Calculated properties

| compound | space group | lab value | theory | remark | volume [Å³ per atom] |
|---|---|---|---|---|---|
| ordered HgSe0.5Te0.5 | No. 156 | - | MACE-MPA-0 (machine-learned potential) | - | 34.1 |
| Li3Zn2SbO6 | No. 12 | - | PET-MAD-S 1.6+D3(BJ) (machine-learned potential) | - | 9.4 |
| MgCd2SeTe2 | No. 8 | - | PET-OMAD-S (machine-learned potential) | - | 31.7 |
| NiIn2 | No. 140 | - | SevenNet-l3i5 (machine-learned potential) | - | 18.7 |
| Nb2V2CN3 | No. 44 | - | r2SCAN meta-GGA | - | 9.9 |
| In2Sc4AlN7 | No. 44 | - | DFT (PBE) | - | 11.6 |
| rock-salt TiN | Fm-3m | volume = 9.49 Å³/atom (diffraction) | DFT (PBEsol) | - | 9.3 |
| VMoPt4 | No. 12 | - | MACE-MPA-0 (machine-learned potential) | - | 15.1 |
| NaBaIn2GaP4 | No. 111 | - | DFT (PBE) | - | 28.6 |
| ordered Bi2Se0.5S2.5 | No. 6 | - | SevenNet-l3i5+D3(BJ) (machine-learned potential) | - | 25.6 |
| alpha-quartz silica | - | volume = 12.56 Å³/atom (298 K, diffraction) | r2SCAN meta-GGA | - | 12.7 |
| Sn3S2Se4 | No. 8 | - | PBE+D3(BJ) | - | 24.5 |
| ordered In0.5Ga0.5As0.75Sb0.25 | No. 38 | - | DFT-LDA | - | 26.2 |
| frohbergite (iron ditelluride) | - | volume = 21.44 Å³/atom (diffraction) | SevenNet-0 (machine-learned potential) | - | 21.3 |
| ordered Sn0.25Si0.75 | No. 42 | - | GFN1-xTB (tight binding) | - | 25.4 |
| BiSb3Se3Te3 | No. 6 | - | PET-MAD-S 1.6+D3(BJ) (machine-learned potential) | - | 30.5 |
| LuTaO4 | P2/c | volume = 11.92 Å³/atom (diffraction) | DFT (PBE) | - | 12.7 |
| Hf2TiCN2 | No. 156 | - | SevenNet-0 (machine-learned potential) | - | 11.3 |
| Hf3Ta2WN6 | No. 174 | - | DFT (PBE) | - | 11.9 |
| PtNi2 | No. 139 | - | MEAM (force field) | doubtful: it relaxed to a cell whose proportions differ from the given one's by over 8% | 12.5 |
| Mn4CoNi3Al4Si4 | No. 215 | - | PET-OMat-S (machine-learned potential) | - | 11.3 |
| HfNiSi | No. 216 | - | PW91 | - | 16.2 |
| TiNbN2 | No. 141 | - | r2SCAN meta-GGA | - | 10.2 |
| ordered In0.5Ga0.5Te | No. 166 | - | DFT (PBEsol) | - | 26.8 |
| ordered Ga0.5Al0.5P0.75As0.25 | No. 8 | - | DFT (PBE) | - | 21.5 |
| Rb2SnO2 | No. 19 | volume = 24.10 Å³/atom (diffraction) | DFT (PBE) | - | 25.9 |
| GaAlO3 | No. 161 | - | MACE-MPA-0 (machine-learned potential) | - | 9.3 |
| Ta3Mo5 | No. 229 | - | EAM (force field) | - | 16.4 |
| BaSn5 | No. 191 | - | SevenNet-0 (machine-learned potential) | - | 31.1 |
| InGaSSe | P3m1 | - | PET-OMAD-S+D3(BJ) (machine-learned potential) | - | 23.8 |
| HfGeSn4N8 | Pm | - | PET-OMat-S (machine-learned potential) | - | 16.3 |
| Zn4SeS3 | Cm | - | DFT (PBE) | - | 20.9 |